BaPbZr<sub>2</sub>O<sub>6</sub> in No. 8 by HSE06 -> calculated largest energy gap near the Fermi level 4.941 eV, calculated HOMO-LUMO gap 4.941 eV
KH4F5 in C2/c, Ra substituting for K, 1 in 4 by HSE06 -> calculated largest energy gap near the Fermi level 9.257 eV, calculated HOMO-LUMO gap 0.000 eV
rock-salt ScN in Fm-3m, Y substituting for Sc, 1 in 27 by r2SCANh -> calculated largest energy gap near the Fermi level 0.919 eV, calculated HOMO-LUMO gap 0.919 eV [experimental value: undoped ScN (Fm-3m): band gap = 0.9 eV]
Zr<sub>2</sub>S<sub>3</sub>Te in No. 12, neutral tellurium vacancy, 36-atom supercell by LDA -> calculated largest energy gap near the Fermi level 0.341 eV, calculated HOMO-LUMO gap 0.000 eV
FrCuCl<sub>3</sub> in No. 15, bromine on the chlorine site (5-fold site), substituted fraction x = 1/18 by SOGGA -> calculated largest energy gap near the Fermi level 3.024 eV, calculated HOMO-LUMO gap 0.391 eV
ScSi2NbO8 in I-4, neutral Nb vacancy, 48-atom cell by r2SCAN50 (remark: doubtful) -> calculated largest energy gap near the Fermi level 3.288 eV
Ba<sub>3</sub>Sb<sub>2</sub>P in No. 189 by HSE06 -> calculated largest energy gap near the Fermi level 0.878 eV, calculated HOMO-LUMO gap 0.878 eV
SrCaSSe in R3m, neutral S vacancy, 28-atom cell by HSE06 -> calculated largest energy gap near the Fermi level 2.112 eV, calculated HOMO-LUMO gap 0.754 eV
AsNbO<sub>4</sub> in No. 4, neutral interstitial arsenic, 24-atom supercell by HSE06 -> calculated largest energy gap near the Fermi level 1.737 eV, calculated HOMO-LUMO gap 1.737 eV, total spin magnetic moment of the cell 1 μ_B, highest spin moment of any atom 0.219 μ_B
FeIn<sub>2</sub>S<sub>4</sub> in No. 121, neutral interstitial sulfur, 35-atom supercell by PBE0-1/3 (remark: doubtful) -> calculated largest energy gap near the Fermi level 2.669 eV, calculated HOMO-LUMO gap 2.669 eV [experimental value: undoped FeIn2S4 (alloy, Fd-3m): band gap = 1.46 eV (20 K, optical transmission)]
InBiO<sub>4</sub> in No. 13 by HSE06 -> calculated largest energy gap near the Fermi level 1.351 eV, calculated HOMO-LUMO gap 1.138 eV
Ba<sub>8</sub>Sr<sub>4</sub>O<sub>11</sub>N in No. 5 by B3LYP (remark: doubtful) -> calculated largest energy gap near the Fermi level 2.558 eV